Simulation summary

Compound & Symmetry & Case & Method & Calculated E$_{gap}$ [eV] & experimental value \\
\hline
GeP & - & atomically thin sheet & LDA & 1.54 & - \\
CaZrS3 & Pnma & (010) surface, 5.5 Å film & LDA & 1.63 & - \\
SnGeO$_{4}$ & No. 65 & - & vdW-DF-cx & 0.42 & - \\
GaAlO$_{3}$ & No. 148 & (0001) surface plane, 4.5-Å-thick slab & PBE0@PBE & 5.16 & GaAlO3 (alloy, R-3c): band gap = 6.45 eV (film, XPS energy-loss onset) \\
InSb & - & (110) surface plane, 11.5-Å-thick slab & PBE & 0.61 & bulk InSb (zincblende, F-43m): band gap = 0.18 eV (298 K) \\
Pb$_{2}$SnHfO$_{6}$ & No. 99 & - & r2SCAN & 2.88 & - \\
orthorhombic ZnGeN2 & Pna21 & (100) surface, 8.2 Å film & HSE06@PBE & 2.34 & ZnGeN2 (Pna21): band gap = 3.4 eV (vapor-liquid-solid grown, photoluminescence) \\
rock-salt PbSe & Fm-3m & (001) surface, 18.3 Å film & PBE & 0.90 & bulk PbSe (cubic, Fm-3m): band gap = 0.28 eV (298 K) \\